Simulation summary

formula; space group; method; result; lab value
Mn₁₁As₄Te₅; Cmme; r2SCAN+rVV10; "density 5.33 g/cm³; energy above competing phases 10 meV/atom; cohesive energy 3.62 eV/atom"; -
CsAu; I41/acd; r²SCAN; volume 38.2 Å³/atom; CsAu (Pm-3m): volume = 38.71 Å³/atom (diffraction)